| formula | space group | case | method | calculated band gap [eV] | expt. |
|---|---|---|---|---|---|
| Sn4SSe3 | R-3m | on the lattice of Pb4SSe3 | HSE06 hybrid DFT | 0.00 | unstrained Sn4SSe3 (alloy, Pnma): band gap 0.99 eV (77 K) |